Calculated properties

When La2O3 (P-3m1) is measured, the highest zone-centre phonon is 408 cm⁻¹ (single crystal, Raman spectroscopy). Calculations on La2O3 (R-3c, #167) with DFT (r2SCAN) (remark: without LO-TO splitting) yield a maximum zone-center phonon frequency (no LO-TO splitting) of 515 cm-1. Calculations on RuPt2 (P-3m1, #164) with DFT (r2SCAN) (remark: without LO-TO splitting) yield a maximum zone-center phonon frequency (no LO-TO splitting) of 205 cm-1.